{"formula": "C7H4NiO2S7", "sg": "C2/c", "case": "at 4 GPa", "xc": "vdW-DF-cx", "V/N [Å3/atom]": 12, "lab value": "C7H4NiO2S7 (C2/c) at ambient pressure: volume 15.38 Å³/atom (diffraction)"}
{"formula": "CaINSr", "sg": "#164", "xc": "PBEsol", "heat of formation [eV atom⁻¹]": -1.3}
{"formula": "AuSi2Sr", "sg": "#63", "case": "on the lattice of SrPdSi2", "xc": "r2SCAN", "theoretical electronic band gap [eV]": 0.0}
{"formula": "MoN", "sg": "#62", "xc": "MS1", "average DOS within approximately ±0.2 eV of the Fermi level [states/eV per atom]": 0.372, "energy difference ΔE with respect to the P63/mmc phase [meV/atom]": -15.96}
{"formula": "Cd2SbZr", "sg": "#119", "xc": "PBEsol", "min. optical phonon freq. at Γ (imag. as negative) [cm^-1]": 77.14}
{"formula": "Cl3CsV", "sg": "#194", "xc": "HSE06", "magnetic moment per atom [Bohr magnetons per atom]": 0.4}
{"formula": "As2BrClSr4", "sg": "#1", "xc": "WC", "remark": "doubtful: it includes the strain energy of another functional's geometry", "energy relative to the ordered P2/m structure [meV/atom]": -0.606}
{"formula": "AlO3Ti", "sg": "#62", "case": "+4.5% biaxial strain in the (001) plane", "xc": "r2SCAN", "magnetic moment per atom [Bohr magnetons per atom]": 0.2}
{"formula": "HfNbO4", "sg": "#119", "xc": "SevenNet-l3i5 (machine-learned potential)", "heat of formation [eV atom⁻¹]": -2.9}
{"formula": "AuNiS2", "sg": "C2/c", "xc": "r2SCAN", "heat of formation [eV atom⁻¹]": -0.3}
{"formula": "A15 InNb3", "xc": "PET-OMAD-S (machine-learned potential)", "V/N [Å3/atom]": 18, "lab value": "volume 18.64 Å³/atom (diffraction)"}
{"formula": "O3RhSr", "sg": "#194", "xc": "r2SCAN", "density [g/cm³]": 6.047, "average nearest-neighbour interatomic distance [Å]": 2.153, "lattice parameter a [Å]": 5.530, "lattice constant c [Å]": 4.948, "mean Sr-site bond distance (CN = 12) [Å]": 2.861}